SevenNet-l3i5 (machine-learned potential) gives Ca3MgGe4O12 (Pm) an enthalpy of formation of -2.2 eV per atom.
v2-sregTM predicts that La4NiPt3Sn2 (Cm) ((010)-plane biaxial strain: +2%) has a density of states within about 0.2 eV of the Fermi energy of 0.649 states/eV per atom.
vdW-DF3-opt2 predicts that Ba2BO3Br (P321) (remark: doubtful) has a hole eff. mass (directional harmonic avg.) of 4.847 m₀.
PET-MAD-S 1.6 (machine-learned potential) gives Ag2CuAlSe4 (I-4) (+2.4% [001] uniaxial strain) a volume of 24 Å^3/atom.
DFT-PBEsol gives Ti2Te3 (R-3) ((10-10)-plane biaxial strain: +3%) a density of states within about 0.2 eV of the Fermi energy of 0.739 states/eV per atom, an E_strain of 15.16 meV atom⁻¹ and an average in-plane normal stress (+ tensile, − compressive) of 3.171 GPa.
DSH gives HfZr2TiO8 (C222) (+3% biaxial strain in the (010) plane) a calculated smallest direct gap of 5.489 eV.
DFT-HSE06 predicts that Ba7Y3C2 (Cmmm) has a calculated bandgap of 0.0 eV.
PET-MAD-S 1.6 (machine-learned potential) gives LaRhAl4Si2 (P4/mmm) a volume of 18 Å^3/atom.
DFT (LDA) predicts that CoZn6Pd (P4/mmm) (at a pressure of 5 GPa) has a density of states within about 0.2 eV of the Fermi energy of 0.491 states/eV per atom.
vdW-DF2 predicts that 4Hc-TaSe2 has a volume of 25 Å^3/atom. Measurements on it find a volume of 21.75 Å³/atom (diffraction).
TASK predicts that fergusonite YNbO4 (C2/c) ((010) biaxial strain, ε∥ = -2.25%, ε⊥ = 0) has a calculated smallest direct gap of 4.889 eV. Experiment gives unstrained YNbO4 (C2/c) an optical gap of 4.4 eV (luminescence excitation spectrum).
DFT-PBEsol predicts that SrCuMn2F8 (Cmmm) (on the lattice of SrCuFe2F8) has a density of states within about 0.4 eV of the Fermi energy of 0.240 states/eV per atom, a spin polarization near EF of 99.48 % and a largest atomic spin magnetic moment of 4.308 μ_B.
PET-OMat-S (machine-learned potential) gives KAcFeH6 (P3m1) a bulk modulus of 25 GPa.
rev-vdW-DF2 gives PbGe6Se3Te4 (R3m) a hole eff. mass (directional harmonic avg.) of 0.723 m₀.
DFT-PBEsol gives 1T-ZrTe2 (P-3m1) (-1% uniaxial strain along [11-20]) a calculated bandgap of 0.0 eV.
GW (G₀W₀@HSE06) predicts that monoclinic Ba2BiTaO6 (+1.5% [001] uniaxial strain) has a calculated bandgap of 3.7 eV. As measured, Ba2BiTaO6 (R-3) has a band gap of 3.2 eV (film, 40 nm, optical absorption).
DFT-r2SCAN predicts that ZrCoGe (Pnma) (+1% biaxial strain in the (001) plane, other dimensions held) has a density of states within about 0.4 eV of the Fermi energy of 0.674 states/eV per atom, an E_strain of 3.515 meV atom⁻¹ and an average in-plane normal stress (+ tensile, − compressive) of 3.526 GPa.
PET-OMat-S (machine-learned potential) gives EuCa6 (R-3) a volume of 42 Å^3/atom.
DD-r²SCANH+SOC gives C6H4ClN3 (Fdd2) a calculated bandgap of 5.3 eV.
DFT-r2SCAN gives Hf5TiRh8In2 (P2/m) ((100)-plane biaxial strain: -1.2%) a cell parameter a of 8.019 Å, a lattice parameter b of 4.455 Å, a length of lattice vector c of 7.956 Å, a crystal density of 12.43 g/cm³, a mean nearest-neighbour distance of 2.676 Å and a smallest first-neighbour distance of indium of 2.839 Å.
DFT-r2SCAN gives Zr4In2AlGa (Cmmm) ((001)-plane biaxial strain: -2%) a maximum first-shell bond length around zirconium of 3.152 Å and a (001) out-of-plane strain of 1.548 %.
DFT-HSE06 gives PbNiC2O6 (R-3m) a largest atomic spin magnetic moment of 1.772 μ_B.
DFT-PBEsol predicts that rocksalt NpSb has an enthalpy of formation of 0.1 eV per atom.
DSH predicts that RbAsF4 (C2) has a calculated smallest direct gap of 9.307 eV.
DFT-HSE06 gives blue gold (AuIn2) a density of states within about 0.2 eV of the Fermi energy of 0.304 states/eV per atom and a mean Fermi speed of 13.86 10⁵ m/s.
MACE-MPA-0 (machine-learned potential) predicts that MgCd (P4/mmm) has a volume of 22 Å^3/atom. In the lab, MgCd (Pmma) shows a volume of 21.31 Å³/atom (diffraction).
MACE-MPA-0 (machine-learned potential) gives NbMo2CrN4 (P3m1) a bulk modulus of 371 GPa.
vdW-DF-C09 gives inverse Heusler Ti2FeGa (uniaxial strain ∥ [111]: +2.4%, transverse dimensions constant) a density of states within about 0.2 eV of the Fermi energy of 1.689 states/eV per atom and a mean Fermi speed of 1.443 10⁵ m/s.
r²SCAN+D3(BJ) gives RbH2I (Pmmn) (remark: doubtful: it relaxed to a cell whose proportions differ from the given one's by over 8%) a volume of 27 Å^3/atom.
SOGGA gives NaBrF2 (R-3m) (remark: doubtful: the cell is unstable against strain in DFT) an elastic stiffness coefficient c11 of 37.68 GPa, an elastic stiffness coefficient c12 of 13.65 GPa, an elastic stiffness coefficient c13 of 20.93 GPa, an elastic stiffness coefficient c33 of 71.23 GPa and an elastic stiffness coefficient c44 of -5.76 GPa.
DD-r²SCANH gives orthorhombic CsPbBr3 (Pnma) (+2% uniaxial strain along [001], other dimensions held) a calculated bandgap of 4.7 eV.
DFT (LDA) gives WCo5PtAl (Amm2) a magnetic moment of 0.2 μB per atom.